With MS0, we obtain for Ba2SnF6 in Immm a volume of 18.6 Å³ per atom.
With PBEsol+D3, we obtain for LiSrP in P-6m2 a volume of 21.5 Å³ per atom.
With r²SCAN, we obtain for ordered Ga0.5Al0.5P0.75As0.25 in Pmm2 a volume of 21.0 Å³ per atom.
When unstrained Ba2ZrO4 (I4/mmm) is measured, the volume is 17.16 Å³/atom (diffraction). Calculations on Ruddlesden-Popper Ba2ZrO4 (-1% uniaxial strain parallel to [100]) with GGA-PBEsol yield a volume of 16.5 Å³ per atom.
With HSE, we obtain for Sc2NS in R3m a volume of 14.3 Å³ per atom.
In the lab, Ta (Im-3m) shows a volume of 18.06 Å³/atom (diffraction). With PET-OMAD-S (machine-learned potential), we obtain for tantalum metal in Im-3m a volume of 17.7 Å³ per atom.
Calculations on ScMnAsO in P4/nmm (+1% biaxial strain in the (001) plane) with rVV10 yield a volume of 14.7 Å³ per atom.
With rVV10, we obtain for ZnSb2S in R3m a volume of 28.6 Å³ per atom.
With mBEEF, we obtain for Na2AgCl3 in I4/mmm a volume of 22.1 Å³ per atom.
With vdW-DF2, we obtain for ordered NaIn0.5Ga0.5Te2 in I-42m a volume of 39.4 Å³ per atom.
Calculations on YNiP in P6_3/mmc with mBEEF yield a volume of 16.8 Å³ per atom.
With GGA-PBEsol, we obtain for Sr3Ti2SnO9 in P-3m1 a volume of 12.3 Å³ per atom.